First-principles data

* rock salt GaAs (space group Fm-3m): DFT-r2SCAN volume per atom 18.9 Å³ per atom [measured: GaAs (F-43m): volume 22.59 Å³/atom (diffraction)]
* trigonal ordered Cd0.5Hg0.5Se (space group P3m1): PET-MAD-S 1.6 (machine-learned potential) volume per atom 29.3 Å³ per atom
* tetragonal ZnSe (zinc selenide) (space group P4/nmm), (001) biaxial strain, ε = -3%: revPBE+D3(BJ) volume per atom 20.2 Å³ per atom [measured: unstrained ZnSe (F-43m): volume 22.76 Å³/atom (diffraction)]
* monoclinic NbMoN2 (niobium molybdenum nitride) (space group Cm), (001) biaxial strain, ε = +1%: DFT-PBEsol volume per atom 10.3 Å³ per atom
* RuNiCu2 (space group P4/mmm): LAK (remark: doubtful) volume per atom 13.0 Å³ per atom
* NaVPO5 (space group C2/c), spins alternating (001) planes: DFT-PBEsol volume per atom 10.9 Å³ per atom [measured: NaVPO5 (P21/c): volume 11.10 Å³/atom (293 K, diffraction)]
* orthorhombic IrWO5 (iridium tungsten oxide) (space group Amm2): DFT-PBEsol volume per atom 12.9 Å³ per atom
* orthorhombic Sc-Pt-Cd-Zn compound Sc2PtCdZn2 (space group Amm2): DFT-PBEsol volume per atom 17.3 Å³ per atom
* trigonal AgInPCl (space group P3m1), (10-10) biaxial strain, ε = +1.5%: DFT-PBE volume per atom 27.7 Å³ per atom
* hexagonal Mn-Bi compound MnBi (space group P63/mmc): revTPSS volume per atom 22.2 Å³ per atom [measured: volume 24.50 Å³/atom (diffraction)]
* ScGa3N4 (space group Pm-3m): GFN1-xTB (tight binding) volume per atom 9.7 Å³ per atom
* tetragonal ordered Sc0.5In0.5N (space group P4/mmm): DFT-r2SCAN volume per atom 12.1 Å³ per atom
* orthorhombic HfWSi2 (hafnium tungsten silicide) (space group Pmmm), 3 GPa: DFT-PBE volume per atom 15.6 Å³ per atom
* trigonal TiMoS2Se2 (space group P3m1): PBE+D3(BJ) volume per atom 19.0 Å³ per atom
* orthorhombic CsLi2Cl3 (cesium lithium chloride) (space group Cmcm): DFT-r2SCAN volume per atom 26.7 Å³ per atom
* hexagonal Ag-Bi-Sn compound Ag2BiSn (space group P-6m2): DFT-PBE volume per atom 24.2 Å³ per atom